- KAsS$_{3}$ (Immm): r2SCAN lattice constant a 7.041 Å, lattice constant b 8.383 Å, lattice constant c 9.492 Å, density 2.492 g/cm³, mean distance to the nearest neighbour 2.405 Å
- Zn$_{6}$S$_{2}$Te$_{3}$Se (P1), at 4 GPa: HSE06 lattice constant a 6.978 Å, lattice constant b 6.995 Å, lattice constant c 6.996 Å, density 5.465 g/cm³, mean distance to the nearest neighbour 2.395 Å, shortest distance from S to its first shell of neighbours 2.300 Å
- vanadium(IV) telluride (P6$_{3}$mc), +2.25% (0001) biaxial strain: rev-vdW-DF2 lattice constant a 3.663 Å, lattice constant c 13.18 Å, density 6.638 g/cm³, mean distance to the nearest neighbour 2.706 Å, shortest distance from Te to its first shell of neighbours 2.705 Å, longest distance from Te to its first shell of neighbours 2.710 Å
- Ca$_{4}$TeSF$_{4}$ (Cmmm), under uniaxial strain of +1.2% in the [010] direction: r2SCAN lattice constant a 5.419 Å, lattice constant b 12.47 Å, lattice constant c 5.420 Å, density 3.590 g/cm³, mean distance to the nearest neighbour 2.514 Å, shortest distance from Ca to its first shell of neighbours 2.331 Å
- TiPdGe (P$\bar{6}$2m), under uniaxial strain of +2% in the [1$\bar{1}$00] direction: r2SCAN lattice constant a 6.688 Å, lattice constant c 3.674 Å, density 8.033 g/cm³, mean distance to the nearest neighbour 2.561 Å, shortest distance from Ge to its first shell of neighbours 2.480 Å, longest distance from Ge to its first shell of neighbours 2.745 Å [measured: unstrained TiPdGe (P-62m): a = 6.603, c = 3.7 Å (X-ray diffraction)]
- Ti$_{5}$Ga$_{2}$N$_{3}$ (R$\bar{3}$m), at 4 GPa: r2SCAN lattice constant a 2.979 Å, lattice constant c 46.82 Å, density 5.825 g/cm³, mean distance to the nearest neighbour 2.206 Å, shortest distance from Ga to its first shell of neighbours 2.736 Å, longest distance from Ga to its first shell of neighbours 2.979 Å
- Sr4CaZn (P4/mmm), -2.4% biaxial strain in the (001) plane: r2SCAN lattice constant a 3.934 Å, lattice constant c 16.75 Å, density 2.920 g/cm³, mean distance to the nearest neighbour 3.645 Å, shortest distance from Ca to its first shell of neighbours 3.934 Å, longest distance from Ca to its first shell of neighbours 4.155 Å
- Sc5Ag4Al (P4/mmm): r2SCAN lattice constant a 3.408 Å, lattice constant c 17.08 Å, density 5.718 g/cm³, mean distance to the nearest neighbour 2.941 Å, shortest distance from Al to its first shell of neighbours 2.954 Å, longest distance from Al to its first shell of neighbours 2.954 Å